{"compound": "OsMgY2(100)", "space_group": "Fm-3m, no. 225", "method": "r2SCAN+rVV10", "work function [eV]": 3.29}
{"compound": "PtLa2Ge(10-14)", "space_group": "R-3m, no. 166", "method": "r2SCAN", "work function [eV]": 3.64}
{"compound": "Ni2LaSi2(112)", "space_group": "I4/mmm, no. 139", "system": "spin-paired calculation", "method": "r2SCAN+rVV10", "work function [eV]": 3.90}
{"compound": "ThNiSi", "space_group": "I41md", "system": "(110) surface, no spin", "method": "r2SCAN+rVV10", "work function [eV]": 3.61}
{"compound": "Cu3Ba2Si(20-21)", "space_group": "P6/mmm, no. 191", "method": "r2SCAN", "work function [eV]": 2.84}
{"compound": "LiNi2P2", "space_group": "I4/mmm", "system": "(103) surface, no spin", "method": "PBE", "work function [eV]": 4.46}
{"compound": "PtTa(110)", "space_group": "Cmcm, no. 63", "method": "PBE", "work function [eV]": 4.26}
{"compound": "LiS(100)", "space_group": "Fm-3m, no. 225", "method": "PBE", "work function [eV]": 5.90}
{"compound": "GaHf2Sb3(111)", "space_group": "P-4m2, no. 115", "method": "PBE", "work function [eV]": 4.36}
{"compound": "Rh3Te2(130)", "space_group": "Cmcm, no. 63", "method": "r2SCAN", "work function [eV]": 4.67}
{"compound": "ThRh", "space_group": "Pm-3m", "system": "(211) surface", "method": "r2SCAN+rVV10", "work function [eV]": 3.18}
{"compound": "ZrAsS", "space_group": "Immm", "system": "(011) surface", "method": "r2SCAN", "work function [eV]": 4.98}
{"compound": "potarite (PdHg)", "space_group": "P4/mmm", "system": "(100) surface", "method": "PBE", "work function [eV]": 4.26}
{"compound": "AuBaSb(10-12)", "space_group": "P6_3/mmc, no. 194", "method": "r2SCAN+rVV10", "work function [eV]": 3.42}
{"compound": "Ba2PdAu", "space_group": "Fm-3m", "system": "(331) surface", "method": "r2SCAN", "work function [eV]": 2.25}
{"compound": "Cu3Au-type InZr3(110)", "method": "PBE", "work function [eV]": 3.88}
{"compound": "AlRu2Th2(013)", "space_group": "Immm, no. 71", "method": "r2SCAN", "work function [eV]": 3.28}
{"compound": "δ-TiH2(111)", "method": "r2SCAN+rVV10", "work function [eV]": 4.14}
{"compound": "rocksalt HgPo(100)", "method": "r2SCAN+rVV10", "work function [eV]": 4.79}
{"compound": "β-ZrSi", "space_group": "Cmcm", "system": "(111) surface", "method": "r2SCAN+rVV10", "work function [eV]": 4.18}
{"compound": "PtBa2(111)", "space_group": "Fm-3m, no. 225", "method": "PBE", "work function [eV]": 2.34}
{"compound": "hcp Sc(10-11)", "method": "PBE", "work function [eV]": 3.35, "expt.": "Sc (P63/mmc): work function = 3.5 eV"}
{"compound": "CaPb3", "space_group": "Pm-3m", "system": "(110) surface", "method": "r2SCAN+rVV10", "work function [eV]": 3.68}
{"compound": "PaRaN2(10-14)", "space_group": "R-3m, no. 166", "method": "r2SCAN", "work function [eV]": 2.52}